Calculated properties

Crystal	Space group	System	expt.	Theory	Remark	Result
YSc15Ge32	Cm, No. 8	-	-	r2SCAN	-	E_form -0.58 eV per atom
double perovskite Mn2CrSbO6	-	-	-	r2SCAN+U	-	E_form -2.00 eV per atom
AuCd5	P-62m, No. 189	-	-	r2SCAN	-	equilibrium crystal shape (ECS) elongation 1; ECS flatness 1.47; fractional area of the dominant set of symmetry-equivalent faces on the Wulff polyhedron 33 %; ⟨γ⟩_Wulff 0.53 J m⁻²; formation energy of a 5 nm nanoparticle 0.009 eV per atom; sphericity (Wulff construction) 0.93
Sr3CdV12O32	C2/m	-	-	r2SCAN+U	-	E_form -2.53 eV per atom
ordered Hf0.5Zr2Ti0.5Si2(310)	P4/m, No. 83	-	-	r2SCAN	-	E_vac − E_F 3.79 eV
Ag2HgGeSeS3	P1	(100) surface	-	r2SCAN+rVV10	-	surface energy 0.40 J m⁻²
LaMg8Al4	I4/mmm, No. 139	-	-	r2SCAN	-	E_form -0.10 eV per atom
Cs-I	-	spin polarization neglected	Cs (Im-3m): volume 110.45 Å³/atom (5 K, diffraction)	r2SCAN+rVV10	-	atomic volume 117.1 Å^3/atom
La2NiBi4	P-4m2, No. 115	-	-	r2SCAN	with most of the surface rearranged	equilibrium crystal shape (ECS) elongation 1.07; ECS flatness 1; fractional area of the dominant set of symmetry-equivalent faces on the Wulff polyhedron 57 %; ⟨γ⟩_Wulff 0.64 J m⁻²; formation energy of a 5 nm nanoparticle -0.584 eV per atom; sphericity (Wulff construction) 0.92
cubic SrZrO3	Pm-3m	(110) surface	-	r2SCAN	-	ionisation energy 6.02 eV
orthorhombic ZnSiN2	Pna21	-	-	HSE06	-	calculated band-gap energy 4.85 eV
Sc5ZrN4	C2/m	-	-	r2SCAN+rVV10	-	calculated density 4.40 g/cc; ΔE vs. competing phases 59 meV per atom; cohesion energy 6.39 eV per atom; density of states at the Fermi energy 0.31 per eV per atom